Computed values

Within DFT-PBE, CsCuCl2 (I-42d) is found to have a crystallographic density Dx of 3.77 g/cm^3 and a cohesive energy Ec of 2.99 eV per atom.
Within r2SCANh, β-SbO2 (C2/c) is found to have a calculated smallest direct band-gap energy Eg,dir of 3.27 eV, a crystallographic density Dx of 6.49 g/cm^3 and a ΔE vs. competing phases of 146 meV/atom. When SbO2 (phase not stated) is measured, the density is 6.64 g/cm³ (artificial, from specific gravity). When SbO2 (Pna21) is measured, the band gap is 3.26 eV (powder, UV-vis absorption at room temperature).
CeIr3Si2 (Imma) was studied in DFT (r2SCAN), where its volume per atom equals 16 Å³/atom. In the lab, CeIr3Si2 (Imma) shows a volume of 16.33 Å³/atom (diffraction).
Na3MnGaO3F2 (P3m1) was studied in r2SCAN+U, where its max. atomic moment equals 3.89 μB, its spontaneous magnetization equals 0.00 T and its lowest energy among non-FM spin configurations, referenced to FM equals -212 meV per magnetic atom.
RbIn5S8 (C2/m) was studied in r2SCANh, where its ΔHf equals -0.9 eV per atom.
AgLaMn2O6 (Imma) was studied in DFT-PBE, where its crystallographic density Dx equals 6.05 g/cm^3 and its cohesive energy Ec equals 5.08 eV per atom.
In6ReO12 (R-3) was studied in DFT (r2SCAN), where its ΔHf equals -1.8 eV per atom.
K4BeAs2 (R-3m) was studied in DFT (r2SCAN), where its net magnetic moment μ equals 0.0 μB/atom.